Relaxed structures from a DFT study of Ca on Al's site in Y3Al5O12 (Ia-3d)

They can include metastable forms and reference structures, such as a clean host or a free molecule. Learned potentials proposed many of the starting structures, and made any amorphous part.

A periodic cell (Al19CaO48Y12, charge -1), relaxed in r2SCAN with forces of up to 0.25 eV/Å left:
80
Lattice="6.0052 6.0052 -6.0052 6.0052 6.0052 6.0052 6.0052 -6.0052 -6.0052" pbc="T T T"
O 11.637 0.794 -9.971
Al 10.496 0.027 -8.915
O 13.251 2.432 -8.625
O 9.326 1.22 -8.348
Al 12.01 3 -7.518
O 8.434 3.393 -7.202
O 7.782 -0.401 -6.612
O 6.801 -3.963 -6.384
O 11.409 1.776 -6.408
O 12.605 4.21 -6.374
Al 9.007 -1.51 -6.008
Al 6.007 0 -6.007
Y 8.991 1.497 -6.003
Al 9.104 4.487 -5.982
Y 14.981 4.505 -6.04
O 6.658 1.743 -5.637
O 10.217 -0.366 -5.413
O 13.754 6.376 -5.356
O 8.049 5.629 -5.212
O 8.44 -2.617 -4.768
O 14.415 2.639 -4.79
O 9.671 3.319 -4.787
Y 6.043 -2.974 -4.507
Al 5.982 2.908 -4.491
Y 12.013 2.983 -4.509
O 12.382 0.651 -4.262
O 6.372 -0.593 -4.211
O 11.611 5.402 -4.231
O 8.644 1.218 -3.604
O 15.409 4.811 -3.58
O 9.395 7.244 -3.575
O 7.2 3.577 -3.395
O 13.229 8.407 -3.37
O 4.788 2.343 -3.321
Y 4.501 0 -2.984
Al 7.518 0 -3.002
Y 10.508 -0.033 -3.039
Al 3.004 3.004 -3.004
Al 9.009 3.003 -3.005
Y 7.51 6.039 -2.971
Al 10.5 6.003 -3.006
Y 13.51 6.006 -3.024
O 13.232 3.665 -2.688
O 4.79 -2.403 -2.642
O 10.817 2.427 -2.61
O 8.624 -1.239 -2.433
O 2.609 1.197 -2.428
O 9.374 4.787 -2.404
O 6.406 0.603 -1.779
O 11.645 6.598 -1.797
O 5.637 5.355 -1.745
Y 6.005 3.023 -1.494
Al 12.038 3.099 -1.518
Y 11.981 8.976 -1.504
O 8.349 2.686 -1.221
O 3.604 3.369 -1.219
O 9.579 8.623 -1.24
O 9.971 0.376 -0.796
O 4.263 -0.372 -0.653
O 7.8 6.375 -0.597
O 11.359 4.262 -0.371
Ca 0.003 0.001 -0.002
Al 6.006 -0.001 -0.002
Y 3.036 1.502 0.031
Al 8.914 1.515 -0.027
Y 9.024 4.516 -0.005
Al 6.007 6.005 -0.001
Al 9.012 7.516 0
O 5.412 1.794 0.366
O 6.61 4.23 0.4
O 11.217 9.969 0.374
O 10.238 6.408 0.604
O 9.585 2.612 1.191
Al 6.007 3.004 1.509
O 8.692 4.783 2.337
O 4.768 3.573 2.617
Al 7.526 5.979 2.905
Al 3.004 3.002 3.001
Al 9.009 3.002 2.999
O 6.382 5.213 3.96

A periodic cell (Al19CaO48Y12, charge +1), relaxed in r2SCAN with forces of up to 0.22 eV/Å left:
80
Lattice="6.0052 6.0052 -6.0052 6.0052 6.0052 6.0052 6.0052 -6.0052 -6.0052" pbc="T T T"
O 11.171 0.732 -10.379
Al 15.004 2.997 -8.996
Al 10.372 -0.018 -8.92
O 13.177 2.364 -8.717
O 9.29 1.238 -8.377
Al 12.011 3 -7.535
O 8.403 3.447 -7.183
O 7.762 -0.401 -6.643
O 11.393 1.781 -6.447
O 12.632 4.19 -6.383
O 6.819 -3.954 -6.313
Al 12.037 0.037 -6.116
Al 8.981 -1.508 -6.044
Y 8.964 1.509 -6.045
Al 9.165 4.478 -5.955
Y 15.024 4.455 -5.913
O 6.654 1.739 -5.661
O 10.237 -0.367 -5.542
O 13.757 6.34 -5.389
O 8.111 5.614 -5.155
O 14.418 2.617 -4.79
O 9.699 3.284 -4.77
O 8.44 -2.535 -4.726
Y 6.024 -2.845 -4.532
Al 6 2.895 -4.499
Y 12.007 2.97 -4.522
O 12.402 0.664 -4.37
O 6.387 -0.589 -4.201
O 11.606 5.388 -4.24
O 8.662 1.172 -3.652
O 9.391 7.238 -3.555
O 15.331 4.754 -3.549
O 7.238 3.527 -3.375
O 13.227 8.432 -3.4
Y 10.517 -0.13 -3.335
O 4.778 2.352 -3.336
Al 2.98 -2.914 -2.964
Y 4.489 0.017 -2.981
Al 7.531 0.004 -2.969
Al 9.046 2.916 -2.981
Y 7.591 5.941 -2.994
Al 10.503 5.989 -3.015
Y 13.448 5.984 -2.998
O 13.194 3.63 -2.683
O 4.785 -2.359 -2.615
O 10.82 2.267 -2.555
O 2.567 1.205 -2.392
O 9.388 4.745 -2.411
O 8.716 -1.144 -2.294
O 5.673 5.45 -1.912
O 6.396 0.617 -1.783
O 11.62 6.61 -1.804
Y 6.011 2.966 -1.519
Al 12.03 3.043 -1.504
Y 11.934 8.942 -1.541
O 8.447 2.563 -1.169
O 3.618 3.355 -1.212
O 9.554 8.643 -1.241
O 7.82 6.378 -0.669
O 4.275 -0.356 -0.64
O 11.36 4.268 -0.406
Ca 0.261 -0.085 -0.203
Al 6.017 -0.02 -0.02
Y 9.043 4.543 -0.021
Al 12.006 6.017 -0.011
Al 9.012 7.51 -0.018
Y 3.096 1.53 0.095
Al 8.851 1.626 0.256
O 6.598 4.242 0.312
O 5.437 1.787 0.359
O 11.282 9.993 0.355
O 10.272 0.501 0.458
O 10.238 6.408 0.593
O 9.569 2.806 1.287
Al 6.015 3.028 1.47
O 8.671 4.845 2.346
O 4.742 3.551 2.558
Al 7.503 6.028 2.848
Al 8.978 8.974 3.029
O 6.288 5.21 3.804

A periodic cell (Al19CaO48Y12, atomic moments summing to 0.9 μB), relaxed in r2SCAN with forces of up to 0.24 eV/Å left:
80
Lattice="6.0052 6.0052 -6.0052 6.0052 6.0052 6.0052 6.0052 -6.0052 -6.0052" pbc="T T T"
O 11.639 0.795 -9.969
Al 10.492 0.026 -8.907
O 13.248 2.431 -8.621
O 9.327 1.223 -8.348
Al 12.005 3.001 -7.51
O 8.423 3.399 -7.203
O 7.777 -0.398 -6.611
O 6.807 -3.954 -6.377
O 11.407 1.776 -6.402
O 12.606 4.209 -6.37
Al 9.007 -1.504 -6.015
Al 6.006 0 -6.007
Y 8.992 1.497 -6.01
Al 9.108 4.484 -5.984
Y 14.963 4.499 -6.035
O 6.653 1.747 -5.633
O 10.217 -0.366 -5.412
O 13.757 6.376 -5.36
O 8.049 5.634 -5.215
O 8.444 -2.613 -4.768
O 14.415 2.637 -4.787
O 9.67 3.319 -4.787
Y 6.022 -2.956 -4.497
Al 5.981 2.905 -4.482
Y 12.012 2.986 -4.5
O 12.381 0.649 -4.262
O 6.372 -0.595 -4.212
O 11.614 5.402 -4.232
O 8.642 1.22 -3.608
O 15.415 4.81 -3.591
O 9.396 7.243 -3.574
O 7.203 3.589 -3.403
O 13.232 8.406 -3.375
O 4.782 2.339 -3.322
Y 10.504 -0.021 -3.05
Al 3.004 -3.002 -3.004
Y 4.505 -0.001 -2.984
Al 7.513 0.006 -3.002
Al 3.004 3.003 -3.004
Al 9.009 3.003 -3.005
Y 7.517 6.027 -2.957
Al 10.504 5.999 -3.007
Y 13.512 6.007 -3.024
O 13.236 3.667 -2.686
O 4.788 -2.401 -2.634
O 10.816 2.417 -2.606
O 8.622 -1.237 -2.435
O 2.603 1.196 -2.418
O 9.377 4.785 -2.401
O 6.403 0.604 -1.777
O 11.644 6.6 -1.796
O 5.639 5.358 -1.746
Y 6.008 3.022 -1.507
Al 12.037 3.101 -1.527
Y 11.998 8.96 -1.515
O 8.348 2.685 -1.223
O 3.604 3.369 -1.221
O 9.575 8.619 -1.241
O 9.97 0.371 -0.793
O 4.262 -0.371 -0.649
O 7.802 6.372 -0.595
O 11.365 4.259 -0.376
Ca 0.001 0.001 -0.002
Al 6.007 0 -0.001
Y 3.055 1.506 0.026
Al 8.911 1.523 -0.024
Y 9.025 4.505 0
Al 6.007 6.006 -0.001
Al 9.012 7.512 0.007
O 5.412 1.797 0.362
O 6.612 4.231 0.394
O 11.212 9.96 0.367
O 10.239 6.403 0.602
O 9.596 2.606 1.196
Al 6.014 3.005 1.502
O 8.692 4.783 2.339
O 4.77 3.574 2.612
Al 7.528 5.98 2.899
Al 3.004 3.003 3.001
O 6.381 5.209 3.961

A periodic cell (Al19CaO48Y12, charge -1), relaxed in r2SCAN with forces of up to 0.12 eV/Å left:
80
Lattice="6.0052 6.0052 -6.0052 6.0052 6.0052 6.0052 6.0052 -6.0052 -6.0052" pbc="T T T"
O 11.611 0.581 -10.242
Al 10.511 -0.003 -9.002
O 13.15 2.425 -8.645
O 9.41 1.236 -8.418
Al 11.961 3.001 -7.515
O 8.424 3.361 -7.215
O 7.872 -0.361 -6.573
O 12.671 4.192 -6.464
O 6.592 -4.22 -6.36
O 11.367 1.811 -6.352
Al 9.062 -1.492 -5.998
Al 6.075 0.036 -5.986
Al 12.005 0.014 -5.989
Y 9.008 1.512 -5.972
Al 9.002 4.5 -5.995
Y 15.01 4.488 -6.025
Al 12.08 5.963 -6.013
O 6.666 1.806 -5.535
O 10.253 -0.358 -5.363
O 7.751 5.592 -5.432
O 13.877 6.36 -5.425
O 8.352 -2.541 -4.806
O 14.429 2.637 -4.785
O 9.588 3.418 -4.732
Y 6.009 -2.978 -4.51
Al 5.955 2.997 -4.485
Y 12.056 3.022 -4.507
O 11.953 5.231 -4.321
O 6.367 -0.596 -4.207
O 12.384 0.606 -4.201
O 9.069 7.325 -3.768
O 8.649 1.207 -3.59
O 15.416 4.762 -3.581
O 4.763 2.362 -3.352
O 7.144 3.573 -3.355
O 13.27 8.436 -3.408
Al 8.942 -2.992 -3.036
Y 4.497 -0.003 -2.997
Al 7.508 -0.004 -2.996
Y 10.519 -0.001 -2.998
Al 3.011 2.988 -2.979
Al 8.94 2.985 -2.958
Y 7.448 6.003 -2.997
Ca 10.511 6 -2.993
Y 13.574 6.001 -2.999
O 4.763 -2.368 -2.642
O 10.787 2.434 -2.623
O 13.27 3.567 -2.587
O 8.651 -1.213 -2.403
O 2.632 1.201 -2.389
O 9.065 4.677 -2.225
O 6.367 0.589 -1.787
O 5.607 5.418 -1.758
O 11.957 6.775 -1.673
Y 6.009 2.973 -1.482
Al 12.019 3.003 -1.495
Y 12.057 8.982 -1.487
O 9.588 8.586 -1.261
O 8.349 2.534 -1.187
O 3.649 3.351 -1.183
O 4.228 -0.378 -0.559
O 10.253 0.352 -0.631
O 7.752 6.412 -0.563
O 11.433 4.267 -0.414
Y 2.962 1.506 0.028
Al 9.061 1.485 0.004
Y 8.965 4.491 -0.017
Al 9.002 7.504 0.001
Al 12.004 11.99 -0.005
O 5.428 1.733 0.424
O 6.592 4.215 0.368
O 11.366 10.193 0.357
O 10.234 6.376 0.57
O 9.655 2.648 1.194
Al 6.014 2.995 1.507
O 8.637 4.798 2.4
O 4.783 3.565 2.635
Al 9.017 3.01 2.991
Al 7.508 6.002 3.008
O 6.378 5.394 4.212

A periodic cell (Al19CaO48Y12, charge +1), relaxed in r2SCAN with forces of up to 0.14 eV/Å left:
80
Lattice="6.0052 6.0052 -6.0052 6.0052 6.0052 6.0052 6.0052 -6.0052 -6.0052" pbc="T T T"
O 11.636 0.618 -10.213
Al 10.506 0.027 -9
O 13.302 2.385 -8.662
O 9.378 1.247 -8.389
Al 12.036 3 -7.525
O 8.436 3.394 -7.164
O 7.858 -0.388 -6.508
O 6.657 -4.234 -6.354
O 11.383 1.792 -6.404
O 12.591 4.225 -6.365
Al 6.1 0.044 -5.962
Al 11.99 0.021 -5.993
Y 8.991 1.52 -5.969
Y 15.016 4.514 -5.967
Al 6.009 5.992 -5.982
Al 9.056 -1.519 -5.943
Al 9.055 4.552 -5.932
O 6.647 1.799 -5.531
O 7.782 5.668 -5.374
O 13.763 6.343 -5.393
O 10.248 -0.361 -5.345
O 14.411 2.652 -4.797
O 8.517 -2.74 -4.731
O 9.651 3.424 -4.695
Y 12.021 2.897 -4.558
Y 5.993 -3.007 -4.52
Al 5.934 3.007 -4.509
O 11.45 5.74 -4.435
O 6.394 -0.643 -4.221
O 12.358 0.652 -4.177
O 10.054 6.277 -4.227
O 8.658 1.225 -3.61
O 15.37 4.835 -3.611
O 4.725 2.414 -3.378
O 7.144 3.579 -3.414
O 13.249 8.48 -3.413
Y 4.493 0.041 -3.067
Al 3.028 -2.959 -2.959
Y 10.517 0.047 -2.951
Al 7.492 0.051 -3.033
Al 14.99 3.063 -3.017
Y 7.496 5.968 -2.98
Y 13.552 6.185 -3.044
Al 8.977 -2.784 -2.922
Al 8.856 2.948 -2.933
O 4.829 -2.416 -2.661
O 13.119 3.735 -2.706
O 10.772 2.498 -2.582
Ca 10.812 5.129 -2.483
O 8.617 -1.124 -2.352
O 2.577 1.285 -2.415
O 8.875 4.629 -2.09
O 6.344 0.643 -1.866
O 5.637 5.423 -1.792
O 11.932 6.765 -1.678
Al 12.09 2.937 -1.484
Y 5.981 3.077 -1.529
Y 12.047 8.979 -1.486
O 9.577 8.62 -1.263
O 8.282 2.489 -1.166
O 3.558 3.412 -1.237
O 4.205 -0.375 -0.768
O 10.232 0.38 -0.576
O 7.73 6.444 -0.536
O 11.454 4.223 -0.426
Al 5.996 0.072 -0.165
Y 3.055 1.471 -0.109
Al 8.997 1.478 0.041
Al 9.009 7.505 -0.006
Y 8.845 4.472 0.1
O 5.406 1.875 0.251
O 6.569 4.264 0.402
O 11.365 10.218 0.353
O 10.228 6.348 0.552
O 9.618 2.633 1.231
Al 5.964 3.006 1.49
O 8.638 4.821 2.449
O 4.76 3.577 2.661
Al 7.495 6.024 3.033
O 6.366 5.421 4.233

A periodic cell (Al19CaO48Y12, charge +3), relaxed in r2SCAN with forces of up to 0.22 eV/Å left:
80
Lattice="6.0052 6.0052 -6.0052 6.0052 6.0052 6.0052 6.0052 -6.0052 -6.0052" pbc="T T T"
O 11.658 0.608 -10.28
Al 9.012 -2.992 -8.993
Al 10.592 0.008 -9.02
O 13.199 2.538 -8.62
O 9.471 1.223 -8.406
Al 11.97 3.052 -7.466
O 8.452 3.371 -7.237
O 7.832 -0.369 -6.609
O 6.6 -4.193 -6.411
O 11.422 1.768 -6.395
O 12.507 4.267 -6.252
Al 9.055 -1.498 -6.037
Y 9.05 1.499 -6.037
Al 9.068 4.501 -6.026
Y 15.055 4.47 -6.026
Al 6.112 -0.081 -5.896
O 6.565 1.731 -5.76
O 7.776 5.586 -5.514
O 10.268 -0.378 -5.439
O 13.764 6.321 -5.411
O 8.374 -2.554 -4.811
O 9.674 3.4 -4.781
O 14.35 2.699 -4.725
Al 5.938 2.914 -4.591
Y 6.008 -3.027 -4.513
Y 12.013 2.856 -4.485
O 12.402 0.592 -4.253
O 6.381 -0.647 -4.202
O 8.668 1.162 -3.696
O 9.03 7.306 -3.735
O 15.495 4.776 -3.632
O 7.184 3.458 -3.481
O 4.746 2.34 -3.43
O 13.305 8.434 -3.431
Y 7.455 5.747 -3.265
O 11.552 6.072 -3.221
Y 13.756 6.012 -3.091
Al 3.046 -2.997 -3.014
Al 8.942 -2.93 -3.037
Y 4.486 0.005 -3.028
Al 7.54 -0.018 -3.048
Y 10.522 -0.034 -3.045
Al 8.989 2.88 -3.041
O 13.199 3.681 -2.672
O 4.787 -2.359 -2.632
O 10.793 2.344 -2.632
O 8.653 -1.204 -2.369
O 2.618 1.225 -2.412
O 9.101 4.519 -2.265
O 11.995 6.674 -1.97
O 6.399 0.632 -1.889
Ca 9.903 6.451 -1.927
O 5.715 5.364 -1.84
Y 5.985 3.009 -1.557
Al 11.994 3.045 -1.526
Y 12.154 9.145 -1.548
O 8.323 2.507 -1.22
O 3.623 3.365 -1.239
O 9.565 8.561 -1.176
O 4.26 -0.342 -0.594
O 10.218 0.336 -0.621
O 7.827 6.378 -0.571
O 11.398 4.283 -0.417
Al 6.057 0.075 -0.223
Al 11.995 0.02 -0.06
Al 6.032 5.986 -0.053
Al 9.018 1.448 0.005
Y 2.972 1.509 -0.022
Y 8.886 4.403 0.091
Al 8.925 7.535 0.18
O 5.427 1.732 0.339
O 11.405 10.204 0.323
O 6.582 4.187 0.352
O 10.231 6.367 0.504
O 9.639 2.591 1.203
Al 6.006 2.942 1.483
O 8.649 4.802 2.385
O 4.782 3.52 2.641
Al 7.514 6.014 2.987
O 6.367 5.409 4.175

A periodic cell (Al19CaO48Y12, atomic moments summing to 0.9 μB), relaxed in r2SCAN with forces of up to 0.12 eV/Å left:
80
Lattice="6.0052 6.0052 -6.0052 6.0052 6.0052 6.0052 6.0052 -6.0052 -6.0052" pbc="T T T"
O 11.614 0.586 -10.242
Al 10.508 -0.003 -9.008
O 13.162 2.449 -8.639
O 9.395 1.223 -8.418
Al 11.957 3.008 -7.509
O 8.41 3.359 -7.224
O 7.861 -0.384 -6.549
O 12.655 4.206 -6.45
O 6.597 -4.219 -6.373
O 11.375 1.805 -6.36
Al 9.086 -1.499 -6.009
Al 12.014 0.013 -5.998
Y 9.026 1.508 -5.995
Al 8.999 4.492 -6.001
Y 15.009 4.49 -6.027
Al 12.059 5.974 -6.008
Al 6.073 -0.008 -5.94
O 6.664 1.787 -5.538
O 10.261 -0.362 -5.37
O 7.75 5.587 -5.44
O 13.862 6.361 -5.427
O 8.35 -2.53 -4.794
O 14.426 2.64 -4.8
O 9.594 3.395 -4.759
Y 5.983 -3.015 -4.507
Al 5.95 3.003 -4.489
Y 12.036 3.035 -4.507
O 11.894 5.268 -4.298
O 6.378 -0.617 -4.188
O 12.383 0.613 -4.215
O 9.006 7.388 -3.833
O 8.639 1.217 -3.604
O 15.415 4.764 -3.598
O 4.766 2.363 -3.359
O 7.156 3.579 -3.368
O 13.25 8.423 -3.407
Al 8.934 -2.944 -3.008
Y 4.496 -0.018 -3
Al 7.507 0.011 -2.984
Y 10.521 0.03 -3.002
Al 3.01 2.986 -3.003
Al 8.963 3.003 -2.978
Y 7.44 5.975 -3.005
Y 13.576 5.975 -3.021
Ca 10.505 6.193 -2.973
O 4.754 -2.384 -2.642
O 10.791 2.423 -2.629
O 13.268 3.577 -2.6
O 8.655 -1.192 -2.389
O 2.63 1.2 -2.411
O 9.133 4.714 -2.281
O 6.359 0.6 -1.78
O 5.609 5.409 -1.771
O 11.996 6.777 -1.61
Y 6.014 2.967 -1.488
Al 12.018 3.009 -1.504
Y 12.072 9.046 -1.498
O 9.607 8.562 -1.279
O 8.364 2.555 -1.207
O 3.645 3.346 -1.199
O 4.213 -0.376 -0.58
O 10.25 0.355 -0.629
O 7.763 6.401 -0.585
O 11.431 4.253 -0.398
Y 2.946 1.489 -0.053
Al 9.048 1.487 -0.008
Y 8.977 4.491 -0.038
Al 9.003 7.498 -0.001
Al 12.002 11.998 -0.01
O 5.399 1.737 0.426
O 6.597 4.212 0.356
O 11.37 10.195 0.35
O 10.24 6.372 0.575
O 9.642 2.641 1.19
Al 6.012 3.002 1.495
O 8.633 4.79 2.388
O 4.779 3.561 2.634
Al 9.004 3.003 2.982
Al 7.505 6 2.986
O 6.377 5.399 4.202

A periodic cell (Al19CaO48Y12, charge +2, atomic moments summing to 0.9 μB), relaxed in r2SCAN with forces of up to 0.56 eV/Å left:
80
Lattice="6.0052 6.0052 -6.0052 6.0052 6.0052 6.0052 6.0052 -6.0052 -6.0052" pbc="T T T"
O 11.649 0.607 -10.207
Al 10.512 0.014 -9.005
O 13.29 2.405 -8.64
O 9.396 1.241 -8.386
Al 12.016 3.012 -7.507
O 8.426 3.371 -7.178
O 7.864 -0.384 -6.52
O 11.385 1.776 -6.403
O 6.665 -4.263 -6.342
O 12.544 4.241 -6.319
Al 6.105 0.041 -5.96
Al 11.983 -0.002 -5.992
Y 9.004 1.512 -5.959
Al 9.043 4.521 -5.979
Y 15.009 4.508 -5.959
Al 6.01 5.977 -5.963
Al 9.054 -1.524 -5.942
O 6.649 1.792 -5.536
O 13.725 6.345 -5.381
O 10.245 -0.372 -5.338
O 7.847 5.671 -5.329
O 14.409 2.636 -4.804
O 8.513 -2.756 -4.734
O 9.686 3.467 -4.694
Y 5.99 -3.019 -4.505
Y 12.056 2.817 -4.55
Al 5.942 3 -4.507
O 11.358 5.813 -4.436
O 6.397 -0.648 -4.23
O 12.356 0.612 -4.179
O 10.18 6.437 -4.135
O 8.669 1.234 -3.62
O 15.371 4.831 -3.62
O 4.724 2.406 -3.385
O 7.145 3.579 -3.406
O 13.244 8.463 -3.413
Y 4.49 0.037 -3.093
Al 7.496 0.058 -3.054
Al 3.027 -2.966 -2.97
Al 14.998 3.06 -3.033
Y 13.595 6.182 -2.996
Al 8.962 -2.772 -2.919
Y 10.516 0.037 -2.932
Al 8.86 2.956 -2.944
Y 7.469 5.986 -2.937
O 4.82 -2.403 -2.652
O 13.107 3.738 -2.707
O 10.789 2.47 -2.581
O 2.562 1.282 -2.432
Ca 10.878 5.043 -2.443
O 8.607 -1.115 -2.345
O 8.91 4.646 -2.131
O 6.342 0.653 -1.894
O 5.627 5.405 -1.786
O 11.92 6.744 -1.689
Al 12.104 2.9 -1.474
Y 5.976 3.069 -1.534
Y 12.037 8.965 -1.491
O 3.541 3.415 -1.25
O 9.574 8.621 -1.266
O 8.29 2.5 -1.17
O 4.197 -0.353 -0.737
O 10.22 0.369 -0.556
O 7.729 6.428 -0.545
O 11.47 4.192 -0.416
Al 6.005 0.085 -0.22
Y 3.008 1.49 -0.168
Al 8.981 1.474 0.046
Al 9.013 7.493 -0.019
Y 8.847 4.465 0.093
O 5.399 1.87 0.251
O 6.576 4.253 0.39
O 11.378 10.214 0.358
O 10.231 6.334 0.543
O 9.614 2.623 1.234
Al 5.97 3.013 1.487
O 8.639 4.81 2.441
O 4.753 3.565 2.658
Al 7.493 5.999 3.032
O 6.378 5.413 4.254

A periodic cell (Al19CaO48Y12, charge +1), relaxed in r2SCAN with forces of up to 0.20 eV/Å left:
80
Lattice="6.0052 6.0052 -6.0052 6.0052 6.0052 6.0052 6.0052 -6.0052 -6.0052" pbc="T T T"
O 11.614 0.797 -9.96
Al 10.477 0.054 -8.883
O 13.225 2.441 -8.626
O 9.296 1.296 -8.31
Al 11.986 2.98 -7.501
O 8.149 3.868 -7.313
O 7.783 -0.41 -6.627
O 6.77 -4.015 -6.412
O 12.586 4.212 -6.383
O 11.435 1.75 -6.34
Al 8.998 -1.518 -6.02
Al 6.016 -0.036 -6.005
Y 9.002 1.43 -5.998
Y 14.962 4.492 -6.039
Al 9.113 4.625 -5.894
Ca 6.016 5.958 -5.939
O 6.7 1.737 -5.659
O 10.191 -0.359 -5.397
O 13.773 6.373 -5.387
O 8.057 5.72 -5.122
O 9.604 3.301 -4.896
O 8.44 -2.605 -4.766
O 14.389 2.634 -4.775
Y 6.034 -2.986 -4.517
Al 5.987 2.898 -4.505
Y 12.027 3.01 -4.507
O 11.598 5.383 -4.251
O 6.366 -0.614 -4.216
O 12.349 0.509 -4.089
O 8.622 1.206 -3.631
O 15.401 4.838 -3.569
O 9.443 7.304 -3.555
O 7.193 3.589 -3.419
O 4.786 2.349 -3.337
O 13.227 8.418 -3.349
Al 8.982 -2.973 -3.004
Y 4.545 0.017 -2.992
Al 7.488 -0.008 -3.003
Y 10.404 0.033 -3.045
Al 3.009 3.01 -3.002
Al 8.966 3.025 -3.03
Al 10.488 6 -3.033
Y 13.5 5.993 -3.041
Y 7.499 6.1 -2.917
O 10.781 2.444 -2.662
O 13.227 3.654 -2.683
O 4.722 -2.443 -2.597
O 8.599 -1.229 -2.424
O 2.641 1.184 -2.434
O 9.35 4.797 -2.446
O 6.403 0.621 -1.781
O 11.637 6.546 -1.804
O 5.619 5.38 -1.721
Y 6.001 3.034 -1.502
Al 12.018 3.075 -1.534
Y 11.796 8.776 -1.496
O 8.355 2.671 -1.261
O 3.608 3.374 -1.227
O 9.525 8.611 -1.244
O 10.031 0.347 -0.837
O 4.263 -0.327 -0.649
O 7.788 6.365 -0.539
O 11.363 4.243 -0.381
Al 8.933 1.491 -0.093
Y 9.061 4.507 -0.074
Al 6.012 0.019 -0.009
Y 3.049 1.553 0.04
Al 6.009 5.97 0.031
Al 8.999 7.512 0.024
O 11.201 9.921 0.326
O 5.418 1.815 0.39
O 6.618 4.229 0.395
O 10.265 6.431 0.579
O 9.617 2.571 1.125
Al 6.007 3.038 1.525
O 8.773 4.761 2.228
O 4.816 3.698 2.681
Al 9.029 2.975 2.818
Al 7.666 5.934 2.873
O 7.072 4.825 4.248

A periodic cell (Al39CaO96Y24, charge -1), relaxed in r2SCAN:
160
Lattice="0 0 -12.0104 0 12.0104 0 12.0104 0 0" pbc="T T T"
Y 3.041 1.511 -11.96
Y 9.015 4.508 -12.004
Al 8.997 7.509 -12.007
Al 3.094 10.499 -11.985
O 5.404 1.798 -11.633
O 6.598 4.225 -11.636
O 0.65 7.747 -11.643
O 11.21 9.97 -11.645
O 7.747 0.367 -11.361
O 4.221 5.646 -11.415
O 10.227 6.402 -11.394
O 2.04 11.644 -11.21
O 9.581 2.614 -10.814
O 8.398 8.639 -10.787
O 3.658 9.328 -10.79
O 2.469 3.41 -10.746
Y 0.05 3.041 -10.5
Al 6.006 3.015 -10.501
Al 11.985 8.917 -10.5
Y 6.009 8.994 -10.509
O 0.377 5.403 -10.213
O 6.374 6.611 -10.22
O 5.608 11.393 -10.227
O 11.645 0.801 -9.97
O 8.639 4.79 -9.616
O 2.638 7.217 -9.607
O 9.396 10.814 -9.582
O 3.411 1.264 -9.542
O 7.217 2.403 -9.373
O 4.816 3.641 -9.357
O 1.197 9.581 -9.396
O 10.79 8.353 -9.328
Y 1.511 0.05 -8.969
Al 3.034 3.034 -8.977
Al 9.008 2.997 -9.014
Al 1.51 6.006 -8.995
Y 4.507 6.016 -9.001
Al 7.506 6.001 -9.008
Y 10.509 6.002 -8.994
Al 2.997 9.007 -9.013
Al 9.013 9.013 -9.008
Al 4.501 12.007 -8.997
Y 7.502 12.004 -9.016
Al 10.5 0.026 -8.917
O 1.265 2.469 -8.6
O 10.787 3.612 -8.64
O 4.793 8.399 -8.628
O 7.22 9.615 -8.638
O 9.328 1.22 -8.353
O 2.654 4.816 -8.369
O 8.629 7.216 -8.398
O 3.37 10.787 -8.398
O 5.646 0.595 -7.79
O 6.378 5.404 -7.788
O 0.375 6.598 -7.785
O 11.643 11.361 -7.747
Y 6.016 3.009 -7.504
Al 12.008 3.013 -7.51
Y 0.006 9.015 -7.502
Al 6.009 9.008 -7.506
O 3.642 2.653 -7.195
O 8.399 3.382 -7.217
O 2.395 8.638 -7.22
O 9.607 9.373 -7.217
O 1.798 0.377 -6.607
O 10.22 5.636 -6.611
O 4.223 6.378 -6.606
O 7.785 11.635 -6.598
O 11.394 1.783 -6.402
O 0.596 4.22 -6.365
O 6.606 7.788 -6.378
O 5.399 10.22 -6.374
Al 0 0 -6.005
Al 6.005 0 -6.005
Al 3.016 1.51 -6.005
Y 8.994 1.502 -6.002
Y 3.009 4.507 -5.995
Al 9.008 4.505 -6.001
Al 0 6.005 -6.005
Al 6.005 6.005 -6.005
Al 3.003 7.505 -6.009
Y 9.001 7.503 -6.015
Y 3.016 10.508 -6.009
Al 8.995 10.5 -6.006
O 6.611 1.79 -5.636
O 5.405 4.222 -5.632
O 11.415 7.79 -5.645
O 0.617 10.227 -5.608
O 4.226 0.375 -5.412
O 7.788 5.632 -5.405
O 1.791 6.374 -5.4
O 10.213 11.633 -5.404
O 2.404 2.637 -4.793
O 9.616 3.372 -4.79
O 3.612 8.628 -4.794
O 8.369 9.357 -4.816
Al 6.001 3.002 -4.505
Y 12.005 2.995 -4.508
Al 0.003 8.997 -4.501
Y 5.995 9.002 -4.507
O 0.368 0.649 -4.263
O 11.636 5.412 -4.225
O 5.633 6.606 -4.223
O 6.364 11.415 -4.22
O 2.683 10.79 -3.658
O 8.64 1.223 -3.612
O 3.382 4.794 -3.613
O 9.357 7.195 -3.641
O 4.79 2.395 -3.372
O 7.217 3.612 -3.383
O 1.223 8.398 -3.371
O 10.746 9.541 -3.41
Al 1.511 11.984 -3.093
Y 4.509 0.006 -2.995
Al 7.51 0.003 -3.014
Al 2.997 2.997 -3.003
Al 9.013 3.003 -2.997
Y 1.502 6.008 -3.017
Al 4.505 6.009 -3.003
Y 7.504 5.994 -3.01
Al 10.501 6.005 -3.016
Al 3.003 9.013 -2.997
Al 8.976 8.976 -3.034
Y 10.5 11.96 -3.041
O 1.221 3.657 -2.682
O 7.195 8.369 -2.654
O 10.814 2.429 -2.614
O 4.793 9.607 -2.637
O 8.6 10.746 -2.469
O 2.614 1.197 -2.429
O 9.373 4.793 -2.404
O 3.372 7.22 -2.395
O 0.366 11.209 -2.04
O 6.402 0.617 -1.784
O 5.636 5.399 -1.791
O 11.633 6.607 -1.798
Y 6.002 3.016 -1.502
Al 0.026 3.093 -1.511
Al 6.005 8.995 -1.51
Y 11.96 8.969 -1.511
O 9.542 8.6 -1.264
O 8.353 2.682 -1.221
O 3.613 3.371 -1.223
O 2.43 9.395 -1.197
O 9.97 0.366 -0.8
O 1.784 5.608 -0.617
O 7.79 6.364 -0.596
O 4.264 11.643 -0.649
O 0.8 2.04 -0.366
O 11.361 4.263 -0.368
O 5.412 7.785 -0.375
O 6.607 10.212 -0.378
Y 8.969 10.5 -0.05
Ca 0 0 0
Al 6.005 0 0
Al 8.917 1.511 -0.026
Al 3.014 4.501 -0.003
Al 0 6.005 0
Al 6.005 6.005 0
Y 2.995 7.502 -0.006
